r²SCAN+D3(BJ) run on monoclinic WCl4 (C2/m) finished: volume per atom = 23.1 Å^3/atom
r²SCAN+D3(BJ) run on CaZrO3 (Cmcm) finished: volume per atom = 12.5 Å^3/atom; vs lab value: CaZrO3 (Pm-3m): volume = 12.99 Å³/atom (diffraction)
r²SCAN+rVV10 run on hexagonal Ti3AsSe3 (P63/m) finished: volume per atom = 21.5 Å^3/atom
r²SCAN run on Ba3Mg3Au6Zn2Cd (C2) finished: volume per atom = 24.4 Å^3/atom